In the lab, Si3N4 (amorphous) shows an electron mass of 0.5 m_e (film, approximate value). α-silicon nitride was studied in DFT-PBE, where its mean electron mass equals 0.70 m_e.
Experiment gives TiO2 (P42/mnm) a volume of 10.40 Å³/atom (diffraction). Within rSCAN, rutile titanium dioxide is found to have a volume of 10 Å³/atom.
Within LAK, Ga3PAs2 [P63mc, No. 186] (ε_biax = +1.6% in the (10-10) plane, all other strains zero) is found to have a hole mass (harmonic mean over directions) of 0.204 m_e.
Within DFT-PBEsol, Mg2CdZn2Se5 (magnesium cadmium zinc selenide) [R3m, No. 160] is found to have an energy of formation of -0.8 eV/atom.
Within DFT (r2SCAN), Chevrel-phase TlMo6S8 is found to have a density of states within about 0.4 eV of the Fermi level of 0.573 states/eV per atom.
Within DFT-PBEsol, Ga4SbP3 [P-43m] is found to have an energy of formation of -0.3 eV/atom.
Within GFN1-xTB (tight binding), Ga5AlAs6 (gallium aluminum arsenide) [R3, No. 146] is found to have a volume of 24 Å³/atom.
Within DFT (r2SCAN), AgGeAs [P42/mmc, No. 131] (remark: doubtful) is found to have a density of states within about 0.2 eV of the Fermi level of 0.243 states/eV per atom.
FeIr3Sn4 [R3] (+1.6% biaxial strain in the (0001) plane) was studied in MACE-MPA-0 (machine-learned potential) (remark: not the ground state), where its energy relative to the unstrained cell equals 0.769 meV/atom and its mean in-plane stress, positive in tension equals 0.466 GPa.
Within PET-OMat-S (machine-learned potential), MgZnSe2 (magnesium zinc selenide) [R-3m, No. 166] (ε_[0001] = +1%, uniaxial) (remark: without LO-TO splitting) is found to have a top optical phonon of 251 cm-1.
Within DFT-PBE, LaYTa2O8 (lanthanum yttrium tantalum oxide) [C2, No. 5] is found to have a bulk modulus of 133 GPa.
Mg3ZnF8 [Cmmm] was studied in SevenNet-l3i5 (machine-learned potential), where its volume equals 12 Å³/atom.